Simulation summary

SevenNet-l3i5 (machine-learned potential) gives hafnium silicate (I-4m2, #119) an average volume per atom of 12 Å^3/atom. Experiment gives HfSiO4 (I41/amd) a volume of 10.73 Å³/atom (diffraction).
SevenNet-l3i5 (machine-learned potential) predicts that CaF2-type platinum dialuminide has an average volume per atom of 18 Å^3/atom. In experiments on it, the volume is 17.20 Å³/atom (diffraction).
PBE gives Hf₂CN (Pmmn, #59) an average volume per atom of 12 Å^3/atom.
SevenNet-0 (machine-learned potential) predicts that LaSr (P-6m2, #187) has an average volume per atom of 45 Å^3/atom.
r²SCAN gives MoNbTaP₃ (Amm2, #38) an average volume per atom of 15 Å^3/atom.
PW91 predicts that Na3OBr (Pm-3m) has an average volume per atom of 20 Å^3/atom.
r²SCAN gives Al₆AsP₂Sb₃ (Cm, #8) an average volume per atom of 25 Å^3/atom.
PBE gives MgZn3O4 (Amm2) an average volume per atom of 13 Å^3/atom.